First-principles data

| Formula | Symmetry | Functional | Volume [Å³ per atom] | measured |
|---|---|---|---|---|
| AuGa | No. 11 | r2SCAN | 17.7 | AuGa (Pnma): volume = 17.14 Å³/atom (diffraction) |